the tin selenide SnSe$_{2}$ (No. 122) (uniaxial strain ε = -3% along [110]) was studied in HSE06, where its calculated smallest valence-to-conduction band gap at the same k-point equals 2.268 eV, its total energy per atom referenced to zero strain equals 0.969 meV atom⁻¹ and its uniaxial stress (+ tensile, − compressive) equals -0.309 GPa. When unstrained SnSe2 (P-3m1) is measured, the smallest direct gap is 1.62 eV (optical measurement).
KClF$_{6}$ (No. 148) (uniaxial strain ε = +0.75% along [11-20]) was studied in HISS, where its calculated smallest valence-to-conduction band gap at the same k-point equals 4.932 eV.
Within HSE06, BaAgAsSe3 (P21/m) is found to have a calculated smallest valence-to-conduction band gap at the same k-point of 0.953 eV.
Within DD-PBE0, the scandium aluminum nitride ScAlN$_{2}$ (No. 123) is found to have a calculated smallest valence-to-conduction band gap at the same k-point of 1.396 eV.
Within MS2, the lithium zirconium iridium germanide LiZrIrGe (No. 216) is found to have a calculated smallest valence-to-conduction band gap at the same k-point of 2.127 eV.
MgCd2S3 (P3m1) (-2% biaxial strain in the (0001) plane) was studied in HSE06, where its calculated smallest valence-to-conduction band gap at the same k-point equals 2.501 eV.
CaCdOSe (P63mc) was studied in PBEsol+D3, where its calculated smallest valence-to-conduction band gap at the same k-point equals 1.077 eV.
CsRbLiRhBr$_{6}$ (No. 156) ((11-20) biaxial strain, ε$_{∥}$ = +3%, ε$_{⊥}$ = 0) was studied in B3PW91, where its calculated smallest valence-to-conduction band gap at the same k-point equals 3.398 eV.
Within r2SCAN50+SOC, Cd$_{3}$Hg$_{2}$STe$_{4}$ (No. 160) is found to have a calculated smallest valence-to-conduction band gap at the same k-point of 2.373 eV.
Within HSE06, Mg$_{2}$Zn$_{3}$S$_{4}$Se (No. 119) is found to have a calculated smallest valence-to-conduction band gap at the same k-point of 3.477 eV, a G$_{H}$ of 26.26 GPa, a Hill Young's modulus E$_{H}$ of 69.50 GPa, an elastic stiffness constant C$_{11}$ of 110.9 GPa, an elastic stiffness constant C$_{12}$ of 30.57 GPa and an elastic stiffness constant C$_{13}$ of 54.35 GPa.
the yttrium tungsten oxide Y$_{6}$WO$_{12}$ (No. 148) (uniaxial strain ε = -1.2% along [0001]) was studied in DD-RSH-CAM, where its calculated smallest valence-to-conduction band gap at the same k-point equals 6.066 eV.
Ga$_{2}$B$_{2}$P$_{3}$Sb (No. 160) (using the Al$_{2}$B$_{2}$P$_{3}$Sb cell parameters) was studied in HSE06, where its calculated smallest valence-to-conduction band gap at the same k-point equals 1.293 eV.
Cu$_{2}$CdSiS$_{2}$Se$_{2}$ (No. 42) was studied in PBEsol+D3, where its calculated smallest valence-to-conduction band gap at the same k-point equals 0.931 eV.
the calcium lanthanum tantalum oxide Ca$_{2}$LaTaO$_{6}$ (No. 12) was studied in DSH, where its calculated smallest valence-to-conduction band gap at the same k-point equals 6.418 eV.
Within HSE06, the cadmium telluride CdTe (shear strain of +1.12% between the [001] and [110] directions) is found to have a calculated smallest valence-to-conduction band gap at the same k-point of 1.488 eV. Experimentally, unstrained CdTe (zincblende, F-43m) has a band gap of 1.4 eV.
the magnesium cadmium oxide Mg$_{2}$CdO$_{3}$ (No. 139) was studied in HSE06, where its calculated smallest valence-to-conduction band gap at the same k-point equals 4.078 eV.